Simulation summary

Mn2Pd4InSn (R-3m), spins alternating (10-10) planes by PBEsol → volume per atom 15.8 Å³ per atom
Sc4InGaN2 (P-6m2) by LDA → volume per atom 15.6 Å³ per atom
Pb$_3$CdS$_2$Se$_2$ (R3m), biaxially strained by -1.5% in the (11-20) plane by evGW0@r2SCAN → calculated bandgap 0.94 eV
Nb2CoCuAl4 (R-3m) by r2SCAN → volume per atom 14.5 Å³ per atom
BAl$_2$P$_2$As (P3m1) by B3PW91 → calculated minimum direct band gap 2.152 eV
KB2AsO6 (R-3) by PBEsol → VRH shear modulus G 44.49 GPa, isotropic Young's modulus in the Voigt–Reuss–Hill (VRH) scheme 110.5 GPa, elastic stiffness c11 231.7 GPa, elastic stiffness c12 37.60 GPa, elastic stiffness c13 35.57 GPa
YNi$_2$TaO$_6$ (R3) by PBEsol → calculated minimum direct band gap 1.105 eV
BaLuTe2H (P4/mmm) by PBEsol → θ$_D$^el 218.8 K
Ni$_7$Sn (P-6m2), in the Ni$_7$Ge lattice by PBEsol → net magnetization 0.23 Bohr magnetons per atom
Mo$_2$RhAl (P4/mmm) by PBEsol → min. optical phonon freq. at Γ (imag. as negative) 135.4 cm⁻¹
CdHg$_3$S$_2$Te$_2$ (R3m) by Stillinger-Weber (force field) → volume per atom 29.1 Å³ per atom
ordered MgSe$_{0.5}$S$_{0.5}$ (P-4m2), -2% strain applied along the [100] axis by PBEsol → electron effective mass m* 0.23 m_0
Nb4SnC3 (P63/mmc) by PBEsol → calculated bandgap 0.00 eV
Ca$_2$Ag$_2$Bi$_2$Se$_3$S$_3$ (Pm) by r2SCAN → calculated bandgap 1.58 eV
USeAs (P4/nmm) by AM05 → net magnetization 0.74 Bohr magnetons per atom; vs experiment: saturation moment per atom 0.43 μB (4.2 K, spontaneous moment from easy-axis magnetisation)
YHg$_2$Ga$_2$ (I4/mmm) by WC (remark: doubtful: it includes the strain energy of another functional's geometry) → ΔH$_f$ -0.39 eV per atom
Pb$_3$Sb$_2$O$_8$ (C2/m), biaxially strained by -3% in the (001) plane by r2SCAN+rVV10 → volume per atom 15.6 Å³ per atom
SrNbF$_6$ (Fm-3m), -2.4% strain applied along the [110] axis by PBEsol → volume per atom 20.8 Å³ per atom
Sc$_3$Sb$_2$Te (C2/m), ordered C2/m structure by PBEsol (remark: doubtful: it relaxed to a cell whose proportions differ from the given one's by over 8%) → N(E) within ~0.4 eV of E$_F$ 0.433 states/eV per atom, energy per atom referenced to the Immm atomic arrangement 0.439 meV atom⁻¹
Y$_4$HfGe$_3$O$_{14}$ (R-3m) by SevenNet-0+D3(BJ) (machine-learned potential) → min. optical phonon freq. at Γ (imag. as negative) 32.39 cm⁻¹
ordered Hf$_{1.5}$Zr$_{0.5}$O (C2/m) by LDA → N(E) within ~0.4 eV of E$_F$ 0.422 states/eV per atom
Li2SrO2 (P-3m1) by r2SCAN → electron effective mass m* 0.74 m_0
BaNbS$_3$ (Pm-3m), biaxially strained by +0.5% in the (001) plane by HSE12s → calculated bandgap 0.00 eV
K$_2$SeCl$_4$I$_2$ (I4/mmm) by LDA → electron effective mass m* 0.27 m_0